Formula, Space group, System, experimental value, Method, Remark, Result
MoNbAs₄, "Cm, #8", uniaxial [010] strain of +2.4%, -, r²SCAN, -, average DOS within approximately ±0.2 eV of the Fermi level 0.451 states/eV per atom; E(ε) − E(0) 4.221 meV per atom; σ_uniaxial (tensile > 0) 3.260 GPa
InSbSeTe₂, "R3m, #160", -, -, r2SCAN+rVV10, doubtful: it includes the strain energy of another functional's geometry, formation energy from the elements -0.32 eV per atom
ZnCdO₂, "R3m, #160", in the MgZnO₂ lattice, -, GGA-PBEsol, without LO-TO splitting, ω_max(Γ) 662 cm-1
rutile SnO2, P42/mnm, "-3% uniaxial strain along [001], other dimensions held", "unstrained SnO2 (P42/mnm): band gap 3.6 eV (300 K, optical)", PBE0@PBE, -, computed bandgap 3.88 eV